Simulation summary

We ran BLYP+D3(BJ) on a neutral Zn vacancy in body-centered tetragonal OZn (32-atom supercell at +3% (001) epitaxial strain) (remark: doubtful: the moment doesn't fit the electron count, so bands are partly filled on this k-mesh) and found that its cell spin magnetic moment is 1.698 Bohr magnetons and its maximum local spin moment is 0.270 Bohr magnetons.
When CoNi$_{2}$S$_{4}$ (cobalt nickel sulfide) (space group I4$_{1}$/amd, no. 141) is calculated with r2SCAN+rVV10, the electronic density of states near the Fermi level (within about 0.4 eV) is 0.506 states/eV per atom.
When hexagonal-diamond Ge (11-20) (space group P6$_{3}$/mmc, no. 194) (8.1 Å slab, dangling bonds saturated with H) is calculated with DFT (PBE), the E$_{vac}$ − E$_{CBM}$ is 3.33 eV.
When GaP (gallium phosphide) (space group C2/m, no. 12) is calculated with DFT (PBEsol) (remark: doubtful: it relaxed to a cell whose proportions differ from the given one's by over 8%), the average volume per atom is 20.2 Å3/atom. Experimentally, GaP (F-43m) has a volume of 20.24 Å³/atom (diffraction).